| compound | space group | system | method | remark | result | experimental value |
|---|---|---|---|---|---|---|
| KRb2As | P6_3/mmc | neutral V(As), 32-atom cell | DFT-HSE06 | - | calculated largest energy gap near the Fermi level 0.419 eV; calculated occupied-unoccupied gap 0.000 eV | - |
| CaGe2P2 | R-3m | - | DFT-HSE06 | doubtful: it includes the strain energy of another functional's geometry | heat of formation -0.43 eV atom⁻¹ | - |
| BeCd5S3Te3 | Cm | - | PET-OMat-S+D3(BJ) (machine-learned potential) | - | V/N 27.2 A^3/atom | - |
| Hf3Y5As8 | R-3m | Ge(As) (next to 3 Hf and 3 Y), 1 in 16 | TM | - | D(E) averaged from about 0.4 eV below to about 0.4 eV above EF 0.285 states/eV per atom | - |
| GaZr4C2P | P-6m2 | - | PET-OMAD-S (machine-learned potential) | - | heat of formation -1.00 eV atom⁻¹ | - |
| Sr2MgZn | R3m | (11-20) surface, 4.7 Å film | DFT-HSE06 | - | D(E) averaged from about 0.2 eV below to about 0.2 eV above EF 0.873 states/eV per atom | - |
| orthorhombic CuGeO3 | Pmma | Se substituting for Ge, 12.5% Se | DFT-HSE06 | not the ground state | calculated largest energy gap near the Fermi level 3.017 eV; calculated occupied-unoccupied gap 3.017 eV; net spin magnetisation per cell 8 μ_B; maximum site-projected spin moment 0.777 μ_B | undoped CuGeO3 (Pmma): optical gap 3.5 eV (roughly, at an unstated temperature, from the absorption edge) |
| TaHfSi | - | film with its surfaces parallel to the (100) planes, about 11 Å thick (on the ordered crystal's own axes), with Zr for the outermost Ta | BEEF-vdW | - | D(E) averaged from about 0.2 eV below to about 0.2 eV above EF 0.754 states/eV per atom | - |
| WSi2O6 | C2/c | Nb substituting for W, 1 in 4 | PBEsol+U | doubtful: a missing or small moment may come from starting with too little spin, or none | calculated occupied-unoccupied gap 0.000 eV | - |
| Cs4CuBr3 | Cmmm | - | MS1 | doubtful | electron effective mass 0.68 mₑ | - |
| HfZrAsP | P-3m1 | Y substituting for Hf, 1 in 8 | DFT-HSE06 | - | energy of substitution -0.45 eV | - |
| BaIr2PdGa4 | R-3m | (11-20) surface, 10.6 Å film | optB88-vdW | - | E_vac − EF 3.62 eV | - |